According to PBEsol, chalcopyrite CdGeAs₂ has a unit-cell parameter a of 5.963 angstrom and a lattice parameter c of 11.28 angstrom. As measured, CdGeAs2 (I-42d) has a = 5.943, c = 11.217 Å (chalcopyrite, 298 K). At the PET-OMat-S (machine-learned potential) level, CaGa2SiN4 (I-42m) shows a bulk elastic modulus of 141 GPa. At the r2SCAN+D3(BJ) level, the neutral V_Se defect (site 2 of 5) in Pt₂TiSSe₅ (#156) (36-atom cell, from the pure elements) shows a formation enthalpy of 2.06 eV. According to MACE-MPA-0 (machine-learned potential), ordered InSb₀.₅P₀.₅ (#115) has a θ_D^el of 205.1 K. According to PBEsol+SOC, spinel MnO₂ (remark: not the ground state) has a largest local magnetic moment (spin contribution) of 2.808 μB and a maximum absolute local orbital moment of 0.016 μB. In experiments on MnO2 (P42/mnm), the ordered moment is 2.34 μB (for Mn). According to HSE06, the neutral Cᵢ defect in PtTiSi (#62) (24-atom cell, from the pure elements) (remark: doubtful: it includes the strain energy of another functional's geometry) has a formation enthalpy of 2.17 eV. At the r2SCAN+D3(BJ)-ATM level, the Si_C defect in rock salt TaC (#225) (1 in 27) shows a DOS near E_F (about ±0.4 eV) of 0.301 states/eV per atom. According to HSE06, Sc substituting for Y in Y2MnIr4Si3 (P-4m2) (1 in 8) (remark: not the ground state; doubtful: the cells may differ in a second way, such as a distortion that only some of them made, so their differences needn't come from the stated change) has an energy of substitution of 0.16 eV. At the r²SCAN level, SnSe₃ (#11) shows a V/N of 28.8 Å³/atom. According to HSE06, BiCrO3 (Pnma) (remark: not the ground state) has a calculated maximum gap around the Fermi energy of 3.005 eV, a calculated gap between the highest occupied and lowest unoccupied levels of 3.005 eV and a largest local magnetic moment (spin contribution) of 2.600 μB. In experiments on BiCrO3 (C2/c), the band gap is 2.7 eV (approximate value). In experiments on BiCrO3 (C2/c), the ordered moment is 2.55 μB (for Cr, by neutron diffraction). According to OFR2, Mn substituting for Mo in V2MoCr (Fm-3m) (1 in 8) has a DOS near E_F (about ±0.4 eV) of 0.973 states/eV per atom. At the r2SCAN+D3(BJ)-ATM level, the (010) surface of MgLa2PtO6 (P21/c) (8.5 Å film) shows a surface energy γ of 1.79 J/m^2. At the rev-vdW-DF2 level, a (100)-oriented surface of WRuO₅ (#51) (3.8 Å film) shows a work function φ of 4.97 eV. At the optB88-vdW level, Ag₅Zr (#12) shows a DOS near E_F (about ±0.2 eV) of 0.478 states/eV per atom. According to r²SCAN, Sr₂P₂O₇ (#12) has an E_f of -3.00 eV per atom. At the PBEsol level, a (100)-oriented surface of NaRbS (#129) (11.6 Å film) shows an electron affinity χ of 1.80 eV. At the r2SCAN+SOC level, a (100)-oriented surface of Ru₂LaGeN (#63) (3.9 Å film) shows a work function φ of 3.82 eV. At the r2SCAN+rVV10 level, VTi₃HfN₅ (#160) (remark: doubtful: a missing or small moment may come from starting with too little spin, or none) shows a DOS near E_F (about ±0.4 eV) of 0.470 states/eV per atom. According to HSE12s, the Sn_V defect in beta-V₂BaP₄O₁₄ (1 in 4) has a calculated gap between the highest occupied and lowest unoccupied levels of 0.315 eV, a net μ_spin per cell of 7 μB and a largest local magnetic moment (spin contribution) of 2.293 μB. According to HSE06, U₂SbN₂ (#139) has a DOS near E_F (about ±0.4 eV) of 0.392 states/eV per atom, a DOS spin polarization near E_F of 79.16 % and a largest local magnetic moment (spin contribution) of 1.302 μB. According to HISS, GaZn₃Cu (#63) has a DOS near E_F (about ±0.2 eV) of 0.163 states/eV per atom. At the HSE06 level, a (11-20)-oriented surface of Mo₃Ta₄ (#160) (9.1 Å film) (remark: doubtful: it includes the strain energy of another functional's geometry) shows a surface energy γ of 2.86 J/m^2. At the MS1 level, GaTaSc (#129) shows a DOS near E_F (about ±0.4 eV) of 0.631 states/eV per atom. At the WC level, the neutral Mg_Rh defect in PtRhMg₆ (#12) (32-atom cell) shows a DOS near E_F (about ±0.4 eV) of 0.351 states/eV per atom.